DFT-PBEsol predicts that wurtzite indium arsenide (P63mc) (remark: doubtful) has a stiffness matrix element C44 of 20.63 GPa, a VRH Poisson's ratio of 0.310, a HV (empirical estimate) of 3.640 GPa, a vL (polycrystal) of 3.962 km s⁻¹, a vt (polycrystal) of 2.079 km s⁻¹ and a Debye temperature ΘD from the average sound velocity of 227.3 K. Measurements on InAs (F-43m) find a Poisson's ratio of 0.28 (polycrystal), a Knoop hardness of 380 kgf/mm², or 3.73 GPa (25 g load, orientation-dependent), a longitudinal speed of sound of 4.35 km/s and a transverse speed of sound of 2.35 km/s. Measurements on InAs (sphalerite, F-43m) find a Debye temperature of 262 K (0 K).
MACE-MPA-0 (machine-learned potential) predicts that Cd1 Pb6 Se7 (R-3m) has a stiffness matrix element C44 of 23.94 GPa.
MACE-MPA-0 (machine-learned potential) gives δ′-niobium nitride a stiffness matrix element C44 of 182.5 GPa, a VRH Poisson's ratio of 0.277, a vL (polycrystal) of 8.552 km s⁻¹, a vt (polycrystal) of 4.752 km s⁻¹ and a Debye temperature ΘD from the average sound velocity of 711.3 K. Measurements on NbN (hexagonal epsilon-NbN, P63/mmc) find a Poisson's ratio of 0.272 (ceramic, 300 K, ultrasonic interferometry), a longitudinal speed of sound of 8.77 km/s (ceramic, 300 K, ultrasonic interferometry), a transverse speed of sound of 4.91 km/s (ceramic, 300 K, ultrasonic interferometry) and a Debye temperature of 738 K (ceramic, 300 K, from elastic constants, ultrasonic interferometry).
PET-OMat-S (machine-learned potential) gives Ta2VC3 (P-3m1) a stiffness matrix element C44 of 216.3 GPa, a VRH Poisson's ratio of 0.239, a vL (polycrystal) of 6.819 km s⁻¹, a vt (polycrystal) of 3.994 km s⁻¹ and a Debye temperature ΘD from the average sound velocity of 601.5 K.
MACE-MPA-0 (machine-learned potential) gives Ba1 Pd5 (P6/mmm) a stiffness matrix element C44 of 47.78 GPa, a VRH Poisson's ratio of 0.302, a vL (polycrystal) of 3.867 km s⁻¹, a vt (polycrystal) of 2.061 km s⁻¹ and a Debye temperature ΘD from the average sound velocity of 251.8 K.
MACE-MPA-0 (machine-learned potential) gives IrRhAl (P3m1) a stiffness matrix element C44 of 81.36 GPa, a VRH Poisson's ratio of 0.309, a vL (polycrystal) of 5.271 km s⁻¹, a vt (polycrystal) of 2.768 km s⁻¹ and a Debye temperature ΘD from the average sound velocity of 381.5 K.
PW91 predicts that N3 Sc2 Y1 (I4/mmm) has a stiffness matrix element C44 of 144.3 GPa, a VRH Poisson's ratio of 0.194, a vL (polycrystal) of 8.568 km s⁻¹, a vt (polycrystal) of 5.282 km s⁻¹ and a Debye temperature ΘD from the average sound velocity of 743.3 K.
MACE-MPA-0 (machine-learned potential) gives Ga1 Lu3 O6 (R3) a stiffness matrix element C44 of 70.15 GPa, a VRH Poisson's ratio of 0.310, a vL (polycrystal) of 5.242 km s⁻¹, a vt (polycrystal) of 2.749 km s⁻¹ and a Debye temperature ΘD from the average sound velocity of 392.8 K.
PET-OMat-S (machine-learned potential) predicts that ZnO (zinc oxide) has a stiffness matrix element C44 of 41.28 GPa, a VRH Poisson's ratio of 0.342, a vL (polycrystal) of 5.778 km s⁻¹, a vt (polycrystal) of 2.829 km s⁻¹ and a Debye temperature ΘD from the average sound velocity of 408.6 K. Experiment gives it a C44 of 42 GPa (wurtzite), a Poisson's ratio of 0.348 (ceramic, 298 K, 1.8% porosity), a longitudinal speed of sound of 6400 m/s (hexagonal, point group 6mm, single crystal, extensional mode), a transverse speed of sound of 2.84 km/s (Voigt-Reuss-Hill average of measured elastic constants) and a Debye temperature of 416 K.
DFT-PBE gives Mg4 N4 Sn1 (P-43m) a stiffness matrix element C44 of 75.44 GPa, a VRH Poisson's ratio of 0.214, a vL (polycrystal) of 7.537 km s⁻¹, a vt (polycrystal) of 4.547 km s⁻¹ and a Debye temperature ΘD from the average sound velocity of 629.8 K.
PET-OMAD-S (machine-learned potential) predicts that Hf3 N8 Si3 (R3) has a stiffness matrix element C44 of 86.13 GPa, a VRH Poisson's ratio of 0.300, a vL (polycrystal) of 5.837 km s⁻¹, a vt (polycrystal) of 3.122 km s⁻¹ and a Debye temperature ΘD from the average sound velocity of 459.2 K.
PET-OMAD-S (machine-learned potential) predicts that C1 Hf4 N5 Ti2 (P-3m1) has a stiffness matrix element C44 of 114.4 GPa, a VRH Poisson's ratio of 0.255, a vL (polycrystal) of 6.207 km s⁻¹, a vt (polycrystal) of 3.560 km s⁻¹ and a Debye temperature ΘD from the average sound velocity of 531.8 K.
SevenNet-l3i5+D3(BJ) (machine-learned potential) predicts that Ba2 F8 Pb1 Sn1 (P4mm) has a stiffness matrix element C44 of 8.89 GPa.
PBE+D3 gives In4SbAs2P (P-42m) (remark: doubtful) a stiffness matrix element C44 of 28.99 GPa, a VRH Poisson's ratio of 0.303, a HV (empirical estimate) of 3.448 GPa, a vL (polycrystal) of 3.917 km s⁻¹, a vt (polycrystal) of 2.082 km s⁻¹ and a Debye temperature ΘD from the average sound velocity of 222.8 K.
PET-OMAD-S+D3(BJ) (machine-learned potential) gives Ga2 In2 S1 Se3 (R3m) a stiffness matrix element C44 of 5.95 GPa.
PW91 gives rock-salt HfN (Fm-3m) a stiffness matrix element C44 of 120.9 GPa, a VRH Poisson's ratio of 0.259, a vL (polycrystal) of 5.974 km s⁻¹, a vt (polycrystal) of 3.408 km s⁻¹ and a Debye temperature ΘD from the average sound velocity of 495.3 K. In experiments on HfN (Fm-3m), the C44 is 150 GPa (295 K, neutron scattering), the Poisson's ratio is 0.25 (cubic) and the Debye temperature is 291 K (NaCl type, 298 K, diffraction, X-ray Debye-Waller factors).